Calculated properties

Q: What does PBEsol give for CoGaNi₂ [F4̄3m]?
A: The lowest zone-center optical phonon frequency (negative if imaginary) is 178.8 cm⁻¹.

Task: estimate the PBE0+SOC result for As₄In₂MgSn [I4̄2m].
Answer: lowest zone-center optical phonon frequency (negative if imaginary) 62.69 cm⁻¹

Task: estimate the r2SCAN result for AlN [P4₂/mnm].
Answer: lowest zone-center optical phonon frequency (negative if imaginary) 129.8 cm⁻¹, Tr(κ_L)/3 at 300 K 247.5 W/m-K, lattice thermal conductivity perpendicular to the c axis at 300 K 212.9 W/m-K, lattice thermal conductivity κ_L along c at 300 K 316.7 W/m-K and mean κ_lat of the monoisotopic crystal at T = 300 K 247.8 W/m-K
Measurements on AlN (2H, P63mc) find a thermal conductivity of 2.85 W/(cm K). Measurements on AlN (P63mc) find a thermal conductivity of 170 W/(m K) (packaging ceramic). Measurements on AlN (phase not stated) find a thermal conductivity of 266 W/(m K) (ceramic, 293 K, sintered with Y2O3 96 h at 1900 C, no grain boundary phase left, 0.04 wt% O, laser flash).

Q: What does MACE-MPA-0 (machine-learned potential) give for Zn2InGa3O8 [R-3m]?
A: The lowest zone-center optical phonon frequency (negative if imaginary) is 98.60 cm⁻¹.

Task: estimate the r2SCAN result for CuMoO₄-III (under biaxial strain of -1.5% in the (010) plane) (remark: not the ground state).
Answer: lowest zone-center optical phonon frequency (negative if imaginary) 111.2 cm⁻¹

Task: estimate the Stillinger-Weber (force field) result for Zn6S5Te [Cm] (+2% uniaxial strain along [010]).
Answer: lowest zone-center optical phonon frequency (negative if imaginary) 71.46 cm⁻¹

Q: What does r²SCAN+D3(BJ) give for Ga₃Ge₂O₁₄SbSr₃ [P321] (biaxially strained by +3% in the (0001) plane, cell otherwise fixed)?
A: The lowest zone-center optical phonon frequency (negative if imaginary) is 39.57 cm⁻¹, the average high-frequency dielectric constant is 3.228, the long-wavelength index of refraction (isotropic average) is 1.797 and the Δn (n_e − n_o) is 0.010.

Q: What does r2SCAN give for HfTi₂Zn₃ [P4/mmm]?
A: The lowest zone-center optical phonon frequency (negative if imaginary) is 100.6 cm⁻¹.

Q: What does r2SCAN give for BNb₂ [R3m] (constrained to the Zr₂B lattice)?
A: The lowest zone-center optical phonon frequency (negative if imaginary) is -64.15 cm⁻¹.

Q: What does PBEsol give for Rb2TeO3 [P321] (+0.75% biaxial strain in the (0001) plane)?
A: The lowest zone-center optical phonon frequency (negative if imaginary) is 56.15 cm⁻¹.

Q: What does PBEsol give for HNaSn [P2₁/m]?
A: The lowest zone-center optical phonon frequency (negative if imaginary) is 81.70 cm⁻¹.

Q: What does PBEsol give for SrTe [P63/mmc] (at 3 GPa)?
A: The lowest zone-center optical phonon frequency (negative if imaginary) is 90.10 cm⁻¹.

Task: estimate the PBEsol result for rutile GeO₂ [P4₂/mnm] (sheared by +1.5% between the [001] and [110] axes).
Answer: lowest zone-center optical phonon frequency (negative if imaginary) 148.8 cm⁻¹, average high-frequency dielectric constant 4.466 and long-wavelength index of refraction (isotropic average) 2.113
Experiment gives unstrained GeO2 (P42/mnm) an electronic permittivity of 4.4 (along c). Experiment gives unstrained GeO2 (tetragonal, rutile, P42/mnm) a refractive index of 2.05.

Q: What does PET-MAD-S 1.6 (machine-learned potential) give for InAl2P2Sb [P3m1]?
A: The lowest zone-center optical phonon frequency (negative if imaginary) is 46.78 cm⁻¹.

Task: estimate the Stillinger-Weber (force field) result for Cd3HgS2Te2 [P3m1] (+2% uniaxial strain along [0001], other dimensions held).
Answer: lowest zone-center optical phonon frequency (negative if imaginary) 36.15 cm⁻¹

Q: What does r²SCAN+D3(BJ)-ATM give for ordered CuZn₀.₅Cd₀.₅VO₄ [C2/m]?
A: The lowest zone-center optical phonon frequency (negative if imaginary) is 46.47 cm⁻¹.

Task: estimate the r2SCAN result for chalcopyrite AgInTe₂ (under 0.5 GPa pressure).
Answer: lowest zone-center optical phonon frequency (negative if imaginary) 27.64 cm⁻¹

Task: estimate the PET-OMat-S+D3(BJ) (machine-learned potential) result for Ge₂N₈PbSi₃ [R3̄m].
Answer: lowest zone-center optical phonon frequency (negative if imaginary) 124.3 cm⁻¹, Tr(κ_L)/3 at 300 K 16.20 W/m-K, lattice thermal conductivity perpendicular to the c axis at 300 K 13.65 W/m-K, lattice thermal conductivity κ_L along c at 300 K 21.31 W/m-K and mean κ_lat of the monoisotopic crystal at T = 300 K 16.59 W/m-K

Q: What does rev-vdW-DF2 give for ordered HfS₁.₅Te₀.₅ [P3m1]?
A: The lowest zone-center optical phonon frequency (negative if imaginary) is 18.87 cm⁻¹.

Task: estimate the PBEsol result for CaTe [P63/mmc] (+1.5% uniaxial strain along [1-100]).
Answer: lowest zone-center optical phonon frequency (negative if imaginary) 83.94 cm⁻¹, Tr(κ_L)/3 at 300 K 4.671 W/m-K, lattice thermal conductivity perpendicular to the c axis at 300 K 4.369 W/m-K, lattice thermal conductivity κ_L along c at 300 K 5.276 W/m-K and mean κ_lat of the monoisotopic crystal at T = 300 K 4.801 W/m-K

Q: What does r2SCAN give for Nb7Cu [P4/mmm]?
A: The lowest zone-center optical phonon frequency (negative if imaginary) is 88.44 cm⁻¹.

Q: What does PBEsol give for F₂Mn₂OSr₂Te₂ [I4/mmm] (uniaxial [110] strain of -1%)?
A: The lowest zone-center optical phonon frequency (negative if imaginary) is 62.56 cm⁻¹.

Q: What does PBEsol give for Ge₃N₂O₃ [Cmcm]?
A: The lowest zone-center optical phonon frequency (negative if imaginary) is 67.88 cm⁻¹, the average high-frequency dielectric constant is 5.301 and the long-wavelength index of refraction (isotropic average) is 2.302.

Task: estimate the MACE-MPA-0 (machine-learned potential) result for InAlNSb [P2221].
Answer: lowest zone-center optical phonon frequency (negative if imaginary) 31.50 cm⁻¹

Q: What does optB88-vdW give for CoNiCd2 [P4/mmm]?
A: The lowest zone-center optical phonon frequency (negative if imaginary) is 47.62 cm⁻¹.

Task: estimate the PBEsol result for O₄SnZn₂ [I4₁/amd] (under 9 GPa pressure).
Answer: lowest zone-center optical phonon frequency (negative if imaginary) -82.03 cm⁻¹

Q: What does Stillinger-Weber (force field) give for ordered Hg₀.₄Cd₀.₆S [R3m]?
A: The lowest zone-center optical phonon frequency (negative if imaginary) is 39.01 cm⁻¹.

Q: What does r2SCAN give for Co₃GaSc₂ [R3̄m] (under 2.5 GPa pressure)?
A: The lowest zone-center optical phonon frequency (negative if imaginary) is 93.23 cm⁻¹.

Task: estimate the PET-OMat-S+D3(BJ) (machine-learned potential) result for Br₃ClH₃I₂Y₃ [Cm].
Answer: lowest zone-center optical phonon frequency (negative if imaginary) 83.62 cm⁻¹

Q: What does PBEsol give for Cu₂HgSe₂SnTe₂ [Fmm2] (uniaxial [010] strain of -0.5%)?
A: The lowest zone-center optical phonon frequency (negative if imaginary) is 33.84 cm⁻¹.

Q: What does HSE03 give for Co₂Ge₂Ni [P3m1]?
A: The lowest zone-center optical phonon frequency (negative if imaginary) is 92.55 cm⁻¹.

Q: What does HSE06 give for AgScSe₃Zn [Cm] (constrained to the AgZnGaSe₃ lattice)?
A: The lowest zone-center optical phonon frequency (negative if imaginary) is 15.61 cm⁻¹.